Computed values

InCu3O2 (R-3m), (0001) facet, 6.5 Å thin film
functional: WC
calculated smallest direct gap: 1.037 eV

BaSnS2 (P21/c)
functional: GGA-PBEsol
volume: 28.2 Å³ per atom
lab value: volume 28.57 Å³/atom (diffraction)

Fe2Si (P-3m1), (10-10) surface, 6.8 Å film
functional: GGA-PBE
magnetic moment: 1.13 μB per atom

CuAlH4 (Cmmm)
functional: GGA-PBE
volume: 8.3 Å³ per atom

fcc Au, (111) facet, 11.8 Å thin film
functional: LDA
remark: doubtful: it includes the strain energy of another functional's geometry
surface energy: 1.18 J/m²
lab value: Au (Fm-3m): mean surface energy 1.41 J/m² (at melting point, in vacuum, zero creep)

L10 PdPt, (110) facet, 17.5 Å thin film
functional: r²SCAN
mean distance to the nearest neighbour: 2.745 Å
distance between the film's outermost nuclei: 15.79 Å
shortest distance between two atoms: 2.695 Å

Cu2Zn (I4/mmm)
functional: GGA-PBEsol
density of states within about 0.2 eV of the Fermi level: 0.296 states/eV per atom

KC (Immm), (100) surface, 11.7 Å film
functional: PBE+D3(BJ)
ionization energy: 3.82 eV

AgCu2Sn, (100) film, about 9 Å thick (on the ordered crystal's own axes), with Ta for the outermost Sn
functional: GGA-PBE
work function: 4.65 eV

ThAl2 (P6/mmm), (11-20) facet, 11.0 Å thin film
functional: BLYP
work function: 3.68 eV

HfSiC2 (R3m), phosphorus substituting for carbon (next to 3 Hf and 1 Si), 3.85% P-doped, at a (0001) biaxial strain of +2.25% (ordered structure's axes)
functional: GGA-PBE
lattice constant a: 3.384 Å
lattice constant c: 16.80 Å
mean distance from the doped site to its 4 nearest neighbours: 2.394 Å
change in volume per atom: 1.239 %

CuGaAsBr (R3m), (11-20) facet, 4.1 Å thin film
functional: GGA-PBE
surface energy: 0.25 J/m²

LiAuSn2 (P-3m1), In substituting for Li, 1 in 9
functional: AM05
density of states within about 0.4 eV of the Fermi level: 0.320 states/eV per atom

Ag3Ge (P-6m2), (11-20) facet, 7.2 Å thin film
functional: MACE-MPA-0 (machine-learned potential)
surface energy: 0.68 J/m²

AuAlAsBr (Cc)
functional: HSE03
calculated widest gap near the Fermi level: 1.942 eV
calculated gap between filled and empty levels: 1.942 eV

TiMoCN (P3m1), B substituting for C (site 2 of 2), 1 in 8
functional: r²SCAN
density of states within about 0.4 eV of the Fermi level: 0.489 states/eV per atom